{"formula": "Pb₂AsI", "sg": "R3̄m, No. 166", "xc": "OFR2", "electronic density of states near the Fermi level (within about 0.2 eV) [states/eV per atom]": 0.045}
{"formula": "ScHfMo₄", "sg": "F4̄3m, No. 216", "case": "pressure: 2.5 GPa", "xc": "DFT (PBEsol)", "theoretical band gap [eV]": 0.0}
{"formula": "Rb₄AuI₃", "sg": "Cmmm, No. 65", "case": "pressure: 2 GPa", "xc": "r2SCAN+D4", "lowest zone-center optical phonon frequency (negative if imaginary) [cm-1]": 14.24, "ε∞ (isotropic average)": 3.091, "static refractive index n(0) averaged over directions": 1.758}
{"formula": "Na₂SrS₂", "sg": "P3̄m1, No. 164", "xc": "r2SCAN meta-GGA", "enthalpy of formation [eV per atom]": -1.7}
{"formula": "potassium indium double tungstate", "sg": "P3̄m1, No. 164", "xc": "r2SCAN meta-GGA", "highest Γ-point phonon frequency of the simulation cell [cm-1]": 1018}
{"formula": "GeBi2Se4", "sg": "R-3m", "case": "at 1.5 GPa", "xc": "r2SCAN+rVV10", "unit cell dimension a [angstrom]": 4.060, "lattice parameter c [angstrom]": 38.38, "density ρ [g/cm^3]": 7.334, "avg. NN distance rNN [angstrom]": 2.820}
{"formula": "ZrRuNiZn", "sg": "F-43m", "xc": "BEEF-vdW", "remark": "without LO-TO splitting", "maximum zone-center phonon frequency (no LO-TO splitting) [cm-1]": 202}
{"formula": "chalcopyrite CuGaS2", "sg": "I-42d", "case": "-3% uniaxial strain along [110], other dimensions held", "xc": "r2SCAN meta-GGA", "remark": "without LO-TO splitting", "maximum zone-center phonon frequency (no LO-TO splitting) [cm-1]": 378, "expt.": "unstrained CuGaS2 (chalcopyrite, I-42d): highest zone-centre phonon 372 cm⁻¹ (Raman spectroscopy)"}
{"formula": "Al₃N₂P", "sg": "Imm2, No. 44", "xc": "r2SCAN meta-GGA", "distance from aluminum to the furthest atom in its first coordination sphere [angstrom]": 1.953}
{"formula": "Mg₄ZnCd₃Al₄", "sg": "P4̄3m, No. 215", "xc": "DFT-LDA", "remark": "doubtful: it includes the strain energy of another functional's geometry", "enthalpy of formation [eV per atom]": 0.1}
{"formula": "β-elemental tin", "xc": "HSE12s", "lowest zone-center optical phonon frequency (negative if imaginary) [cm-1]": 47.56}
{"formula": "H₄NI", "sg": "P4/nmm, No. 129", "xc": "HSE06+D3", "remark": "without LO-TO splitting", "maximum zone-center phonon frequency (no LO-TO splitting) [cm-1]": 3295}